Calculated properties

formula & space group & measured & theory & remark & result \\
\hline
ordered Cs$_{2.5}$K$_{0.5}$H$_{2}$F & C2/m & - & DFT (PBEsol) & - & mean electronic relative permittivity 2.920; long-wavelength refractive index (mean over directions) 1.709 \\
RbLiWO$_{4}$ (rubidium lithium tungsten oxide) & I-4 & - & SG4 & - & mean electronic relative permittivity 2.463; long-wavelength refractive index (mean over directions) 1.570; birefringence (extraordinary less ordinary index) 0.000 \\
Sn2SiGeN4 & Cm & - & r2SCAN+D3(BJ) & - & mean electronic relative permittivity 9.048; long-wavelength refractive index (mean over directions) 3.008 \\
cubic ZnS & - & electronic permittivity = 5.13, refractive index = 2.26 (infrared ATR crystal); ZnS (wurtzite, P63mc): size of the birefringence = 0.02 & DFT (PBEsol) & - & mean electronic relative permittivity 6.064; long-wavelength refractive index (mean over directions) 2.463; birefringence (extraordinary less ordinary index) 0.000 \\
ordered Sc$_{0.625}$Al$_{0.375}$N & Pmmm & - & r2SCAN meta-GGA & doubtful & mean electronic relative permittivity 8.008; long-wavelength refractive index (mean over directions) 2.830 \\
Ti$_{2}$N$_{2}$S & Cmc2$_{1}$ & - & r2SCAN meta-GGA & - & mean electronic relative permittivity 7.180; long-wavelength refractive index (mean over directions) 2.680 \\
Na$_{2}$CdBrCl$_{3}$ & Amm2 & - & DFT (PBEsol) & - & mean electronic relative permittivity 2.955; long-wavelength refractive index (mean over directions) 1.719 \\
CsNa2TaSe2S2 & Fmm2 & - & DFT (PBEsol) & - & mean electronic relative permittivity 4.344; long-wavelength refractive index (mean over directions) 2.084 \\